Formula  Symmetry  System  experimental value  Method  Remark  Result
ZrN (B₁) at nitrogen richness 0.5  -  -  -  Ours   (PBE, five facets)  -  share of {100} facets 98.2 %; mean work function 2.40 eV; mean surface stress 3.48 N/m
CaY₂Cu₃Si₃(0001) slab  P3m1  different surface termination  -  r²SCAN  -  surface energy 1.36 J/m2
YAuSi  P6₃mc  -  -  PBE  -  formation energy -0.85 eV/atom
PbUSe₃  Pnma  -  -  r²SCAN+rVV10  -  volume 27.2 Å³/atom
Ba₂CuO₂Br  Pmmn  -  Ba2CuO2Br (R-3m): volume = 25.94 Å³/atom (diffraction)  r²SCAN+rVV10  -  volume 25.4 Å³/atom
In(TeO₃)Br  P2₁/c  -  -  HSE06+D3  -  theoretical band gap 4.26 eV
TiCuGa₂  P4/mmm  -  -  PBE  -  formation energy -0.37 eV/atom
Zr₃Cu₄Ge₄(015) slab  Immm  -  -  r²SCAN  -  surface energy 1.47 J/m2
La₃CuTiS₇  P6₃  -  -  r²SCAN  -  shear modulus 29 GPa; Young's modulus 76 GPa
NiSi2  Fm-3m  (111) surface, no spin  NiSi2 (Fm-3m): work function = 5.03 eV  r²SCAN+rVV10  -  work function 4.70 eV
In2O3: In2O3 with 1 N and 2 Sn added, and 2 In removed, in charge state +1, structure 8936e6  -  -  -  Ours   (PBEsol)  -  energy from the start -0.14 eV
Na₄MgHgF₈  P1̄  -  -  HSE06  -  theoretical band gap 5.15 eV
CaTi2O4Cl2  I4/mmm  -  -  rev-vdW-DF2  -  density 2.95 g/cm³; energy above competing phases 184 meV/atom
antiperovskite La₃SnN  -  -  -  r²SCAN  -  density 6.83 g/cm³; energy above competing phases -39 meV/atom; cohesive energy 5.11 eV/atom; states at Fermi level 0.63 per eV per atom
SrAl2S4  Cccm  -  -  r²SCAN  -  formation energy -1.69 eV/atom
CsBi₃F₁₀  Fm3̄m  -  -  r²SCAN  -  net magnetic moment 0.00 μB/atom
BeB₂S₄  I4̄  -  -  r²SCAN  -  net magnetic moment 0.00 μB/atom
Li₁₅Mg₂Ga₁₅O₃₂  R3̄m  -  -  r²SCAN  -  volume 8.8 Å³/atom
Hf₂N₂Po  P3̄m1  -  -  PBEsol  -  density 11.83 g/cm³; states at Fermi level 0.19 per eV per atom
MgScAlO₄  P2/m  -  -  PBE  -  net magnetic moment 0.00 μB/atom
PdPtGe  Pnma  -  -  r²SCAN  -  volume 16.5 Å³/atom
CsRu₂S₂(001) slab  I4/mmm  -  -  PBE  -  surface energy 0.22 J/m2
Gd₂Ir₆B  Fm3̄m  -  -  r²SCAN  the magnetic order is undecided  largest atomic moment 7.00 μB; magnetisation 0.00 T; size of the spin polarisation at Fermi level 0.0 %; lead of parallel spins over the best other order -2 meV per magnetic atom
CsTc₂P₂(001) slab  I4/mmm  different surface termination  -  PBE  -  surface energy 0.60 J/m2